## Ta7LaO19 (space group No. 188)
r2SCAN results
K_0: 201 GPa

## Fe3O5 (space group No. 15)
r2SCAN+U results
theoretical density: 4.99 g/cc
energy relative to competing phases: 88 meV per atom
electronic density of states at the Fermi level N(E_F): 0.01 per eV per atom

## monoclinic NbTe2 (space group No. 12)
r2SCAN+rVV10 results
V/N: 27 Å³/atom
experimental value: volume = 26.20 Å³/atom (diffraction)

## AuZnCuGeTe4 (space group No. 82)
HSE06+D3 results
magnetic moment per atom: 0.0 μB per atom

## Mn2FeO3 (space group I-4m2), start: HSE06
spin-polarised G0W0 from HSE06 results
E(lowest unoccupied d) − E_CBM (G₀W₀/HSE06): 2.51 eV

## ilmenite-type SnTiO3 (space group No. 148)
r2SCAN+rVV10 results
magnetic moment per atom: 0.0 μB per atom

## HfYb2O4(130) (space group No. 55)
r2SCAN results
γ_surf: 1.2 J m⁻²

## MoO3 (space group No. 167), gap: HSE06, wavelength: 248, period: 100, width: 30, height: 150
an index that was given by hand results
remark: with an index that was given by hand
wire-grid polarizer extinction ratio at 248 nm: 42.0 dB
wire-grid transmission for the passed polarisation at 248 nm: 42 %
n_film(248 nm): 2.69
imaginary part of the film's refractive index at 248 nm: 1.90

## TlSe (space group No. 139)
r2SCAN results
magnetic moment per atom: 0.0 μB per atom

## CrB-type YGe (space group No. 63), spin-orbit: if heavy
anisotropic Eliashberg theory in r2SCAN results
anisotropic Eliashberg T_c (r2SCAN, with any spin-orbit correction): 0.0 K

## WSi2 (space group No. 21)
Boltzmann transport at a constant relaxation time (r2SCAN's bands fitted to HSE06's, with spin-orbit coupling) results
complexity factor (p-type, 10²⁰ carriers/cm³, 600 K): 1.2

## Al12Mg5Li12 (space group No. 217)
r2SCAN results
theoretical density: 1.71 g/cc
energy relative to competing phases: 74 meV per atom
cohesive energy of the solid: 2.52 eV atom⁻¹
electronic density of states at the Fermi level N(E_F): 0.55 per eV per atom

## InNb6Sb (space group No. 200)
PBEsol with the coupling to phonons, with spin-orbit coupling results
electronic heat capacity coefficient γ_el (SOC included): 60.40 mJ/(mol K²)

## HfHgF6 (space group No. 148)
DD-r2SCANH with spin-orbit coupling results
calculated energy gap: 8.5 eV

## MgSb2B2F14 (space group No. 146)
r2SCAN+rVV10 results
K_0: 29 GPa

## Pb2S5 (space group No. 5), temperature: 300, bands: hse06, carriers: holes, doping: 19
derived from HSE06 and from r2SCAN's bands fitted to HSE06's (with spin-orbit coupling) results
calculated E_gap with SO coupling: 1.58 eV

## GeSbTe (space group No. 164)
r2SCAN+rVV10 results
V/N: 30 Å³/atom

## CoMn3 (space group No. 71)
r2SCAN results
V/N: 13 Å³/atom

## ZnNiP2O7 (space group P21/c)
r2SCAN+U results
highest magnetic moment on any atom: 1.74 μ_B
volume magnetization μ_0M: 0.00 T
energy of the lowest non-ferromagnetic order relative to the ferromagnetic state: -1 meV per magnetic atom

## Ba2N (space group No. 166)
r2SCAN results
r2SCAN electron-phonon resistivity at room temperature in the lowest-resistivity direction, including any SOC correction: 44.56 uOhm cm

## BiTlO2 (space group No. 57)
r2SCAN with the gap of HSE06, with independent particles results
imaginary part of the film's refractive index at 248 nm: 1.59
n_film(248 nm): 2.54

## CdInSbTe (space group R3m)
HSE06 results
calculated E_g (direct): 0.73 eV

## Ni2CaO4(201) (space group No. 62)
r2SCAN results
remark: perhaps lowered by a distortion
γ_surf: 1.4 J m⁻²

## Sn19Zn4Sr3Ba (space group No. 160), temperature: 300
Boltzmann equation in r2SCAN+rVV10 results
average lattice thermal conductivity at room temperature from the Boltzmann transport equation with r2SCAN: 0.34 W/(m K)
lowest principal lattice thermal conductivity at room temperature from the phonon Boltzmann equation with r2SCAN force constants: 0.33 W/(m K)
κ_L,max/κ_L,min at room temperature (r2SCAN, BTE): 1.08
mean relative phonon linewidth at room temperature (dispersion-corrected r2SCAN): 4.7 %
proportion of κ_lat due to interband phonon tunnelling at room temperature (r2SCAN with vdW interactions): 48 %

## CuY2KO4 (space group No. 164)
r2SCAN results
theoretical density: 4.57 g/cc
energy relative to competing phases: 28 meV per atom
cohesive energy of the solid: 5.84 eV atom⁻¹

## MgMo2O6 (space group P42/mnm)
an independent-particle absorption spectrum (r2SCAN, shifted to HSE06's gap) results
remark: by direct transitions alone, 0.24 eV above the indirect gap
photon energy at α = 1 × 10⁴ cm⁻¹: 2.50 eV

## NO2F (space group No. 43)
r2SCAN+rVV10 results
V/N: 13 Å³/atom

## Ir2Al4O9 (space group No. 165)
HSE06 results
enthalpy of formation: -2.2 eV atom⁻¹

## LiZnP (space group F-43m), temperature: 300
r2SCAN results
κ_L along c at room temperature (r2SCAN-BTE): 9.09 W/(m K)
r2SCAN gain in phonon thermal conductivity at room temperature with all elements monoisotopic: 2.3 %

## Al3In2As5 (space group No. 44)
DD-r2SCANH with spin-orbit coupling results
excess of the smallest direct bandgap over the fundamental bandgap at the DD-r2SCANH level: 0.00 eV

## In3AgCu2Mg8 (space group No. 65)
r2SCAN results
magnetic moment per atom: 0.0 μB per atom

## GaMg2 (space group No. 62)
r2SCAN, from the optical spectrum results
ω_p,intra: 6.27 eV